Task: estimate the OFR2 result for InSnSb (P3m1).
Answer: computed bandgap energy 0.00 eV

Task: estimate the hybrid DFT (HSE06) result for Sr2Au3Ga (Pmm2).
Answer: computed bandgap energy 0.00 eV

Task: estimate the GW (G₀W₀@r²SCAN) result for Ag2S (Cmcm).
Answer: computed bandgap energy 1.90 eV
Experiment gives Ag2S (P21/c) a band gap of 1.0 eV (300 K).

Q: What does PBEsol+SOC give for BaRaTe6 (P-4)?
A: The computed bandgap energy is 0.63 eV.

Task: estimate the sX-LDA result for Ba2Sc2Si2O (I4/mmm).
Answer: computed bandgap energy 0.00 eV

Q: What does hybrid DFT (HSE06) give for CuPd2In3 (P4/mmm)?
A: The computed bandgap energy is 0.00 eV.

Q: What does HISS give for ordered BaAl0.5Ga1.5Te4 (P-42m)?
A: The computed bandgap energy is 1.80 eV.

Q: What does hybrid DFT (HSE06) give for Ge2SnTeS3 (Cm) (remark: doubtful)?
A: The computed bandgap energy is 0.46 eV.

Q: What does hybrid DFT (HSE06) give for ordered AgBr0.2I0.8 (I4/mmm) (using the Na5BrI4 cell parameters)?
A: The computed bandgap energy is 1.98 eV.

Q: What does hybrid DFT (HSE06) give for Nb3Co2Cu (P-3m1) (+2% uniaxial strain along [11-20], other dimensions held)?
A: The computed bandgap energy is 0.00 eV.

Task: estimate the r²SCAN+D3(BJ)-ATM result for Cs2ZnCl4 (I4/mmm).
Answer: computed bandgap energy 4.01 eV

Task: estimate the hybrid DFT (HSE06) result for Cd4Hg2S3Te2Se (Cm).
Answer: computed bandgap energy 0.65 eV

Task: estimate the LC-ωPBE result for SrZnO2 (R-3m) (+1.2% biaxial strain in the (0001) plane).
Answer: computed bandgap energy 9.16 eV
In experiments on SrZnO2 (Pnma), the band gap is 3.95 eV (nanostructure, optical absorption edge).

Task: estimate the PBEsol+SOC result for Ni3Ga (Pm-3m).
Answer: computed bandgap energy 0.00 eV
When Ni3Ga (Pm-3m) is measured, the band gap is 0 eV (Cu3Au type, a metal, no gap).

Task: estimate the SG4 result for AsSeCl (P3m1) (pressurized to 3 GPa).
Answer: computed bandgap energy 0.96 eV

Q: What does HISS+SOC give for KYIn2Br6 (R3)?
A: The computed bandgap energy is 4.40 eV.

Q: What does GW (G₀W₀@r²SCAN) give for HgSb2S4 (C2/m)?
A: The computed bandgap energy is 1.82 eV.

Q: What does DD-PBE0+SOC give for YWN3 (R3c) (ε = -3% along [11-20], all other strain components zero)?
A: The computed bandgap energy is 1.97 eV.

Q: What does PBEsol+DMFT give for LiTaRuSn (F-43m)?
A: The computed bandgap energy is 0.76 eV.

Task: estimate the HISS result for ordered HgSn0.5Si0.5As2 (I-4).
Answer: computed bandgap energy 0.45 eV

Task: estimate the PBEsol+D3(BJ) result for Cd4HgSTe4 (R3m).
Answer: computed bandgap energy 0.00 eV

Q: What does DD-RSH-CAM+SOC give for bismuthinite (Bi2S3) ([001] axis strained uniaxially by -0.8%)?
A: The computed bandgap energy is 1.43 eV.
Experiment gives unstrained Bi2S3 (orthorhombic, Pnma) a band gap of 1.3 eV.

Q: What does DFT (LDA) give for Ca3YLu2Ir6 (Cmmm)?
A: The computed bandgap energy is 0.00 eV.

Task: estimate the hybrid DFT (HSE06) result for Y2ZrScP2 (Immm) (-0.8% equibiaxial strain in (001)).
Answer: computed bandgap energy 0.00 eV

Q: What does r²SCAN+D3(BJ)-ATM give for Li5NbO5 (C2/m)?
A: The computed bandgap energy is 3.60 eV.

Task: estimate the WC result for ordered Ge0.5Si0.5O2 (Cmmm) (-1% equibiaxial strain in (001)).
Answer: computed bandgap energy 3.30 eV

Task: estimate the SOGGA result for RuPdSi (F-43m).
Answer: computed bandgap energy 0.00 eV

Task: estimate the rev-vdW-DF2 result for KNaS (Pnma) (using the KCuS cell parameters).
Answer: computed bandgap energy 1.68 eV

Task: estimate the hybrid DFT (HSE06) result for ordered Ga0.4Al0.6P0.8As0.2 (Imm2) (pressurized to 8 GPa).
Answer: computed bandgap energy 2.02 eV

Q: What does LDA+SOC give for BaLaMg2 (P4/mmm)?
A: The computed bandgap energy is 0.00 eV.

Task: estimate the GW (G₀W₀@PBE) result for SrLa2TiO6 (R-3).
Answer: computed bandgap energy 5.14 eV

Task: estimate the LAK result for Si4C3Ge (P-43m) (at 3 GPa).
Answer: computed bandgap energy 0.00 eV